## ZnSc₂S₄ (space group Fd-3m, #227)
DD-r²SCANH with spin-orbit coupling results
DD-r²SCANH direct–fundamental gap difference Eg,dir − Eg: 0.00 eV

## CsBaF₃ (space group R-3, #148)
DFT (r2SCAN) results
volume per atom: 26.2 A^3/atom

## KNaReH₉ (space group P-62m, #189)
the Bethe-Salpeter equation (on r²SCAN's bands) results
S1 exciton binding energy (BSE): 1.398 eV
energy of the first bright exciton relative to the lowest singlet exciton: 118 meV
energy of the first non-dark singlet exciton relative to the lowest singlet: 118 meV
total oscillator strength f_tot of the first bright exciton: 0.96 per nm³
polarization-maximized oscillator strength of the lowest bright excitonic transition: 1.4 per nm³
exciton singlet–triplet splitting: 587.8 meV

## Dion–Jacobson KSr₂Nb₃O₁₀
DFT (r2SCAN) results
electronic contribution to the dielectric constant: 4.16
minimum optical vibrational frequency: -8 1/cm
highest Γ-point phonon frequency including LO–TO splitting: 946 1/cm

## ZrI (space group P4/nmm)
r²SCAN+rVV10 results
total magnetic moment per atom: 0.00 μB/atom

## La₂TlH₂ (space group I4/mmm, #139)
DFT (r2SCAN) results
volume per atom: 21.5 A^3/atom

## CaTl₂Pb (space group I4/mmm, #139), wavelength: 633, thickness: 10
DFT (PBEsol) results
lowest of the three principal plasma energies: 5.53 eV
reflectance R at λ = 633 nm: 76 %
negative of the ratio of the real to the imaginary part of the permittivity at 633 nm: 1.06
L* colour parameter: 89
a* value: -1
b* value: 3

## chalcopyrite lithium indium telluride
hybrid DFT (HSE06) results
calculated energy gap: 2.31 eV
measured: band gap 1.46 eV (chalcopyrite)

## Hf₆OsSb₂ (space group P-62m, #189)
PBEsol, at 300 K with vibrations results
finite-temperature volume V at 300 K (DFT-PBEsol, vibrations included): 20.80 A^3/atom

## BeICl (space group Cmmm, #65)
r²SCAN+rVV10 results
total magnetic moment per atom: 0.00 μB/atom

## LiPdTe (space group F-43m)
DFT (r2SCAN) results
electrical resistivity at 300 K: 19.9 μΩ cm

## HfZrIr (space group Fmmm, #69)
r²SCAN+rVV10 results
density: 12.86 g/cm^3
energy relative to the most stable decomposition products: 63 meV/atom
cohesive energy (E_coh): 7.48 eV/atom
density of states at the Fermi level: 0.79 per eV per atom

## KMoAsO₆ (space group P312, #149), gap: G0W0, wavelength: 589, thickness: 500
r²SCAN with independent particles and G0W0's gap, at 589 nm results
refractive index n at 589 nm (below the direct band gap): 2.03
Δn at 589 nm (for hν < direct Eg): 0.213

## MoSiP (space group C2/m)
DFT (r2SCAN) results
heat of formation: -0.36 eV/atom

## half-Heusler ZrIrAs
r²SCAN with spin-orbit coupling results
r2SCAN valence-band split-off energy: 0.672 eV
VBM spin splitting (r2SCAN): 2 meV
r²SCAN spin-splitting energy ΔE at the CBM: 0.000 meV
CBM Rashba splitting parameter calculated with r²SCAN: 0.00 eV Å
valley splitting energy at the top of the valence band with the r2SCAN meta-GGA: 0.000 meV

## orthorhombic Bi2Se3 (space group Pnma)
r²SCAN+rVV10 results
calculated energy gap: 1.27 eV
measured: Bi2Se3 (R-3m): optical gap 0.29 eV (295 K, onset of interband absorption in infrared transmittance)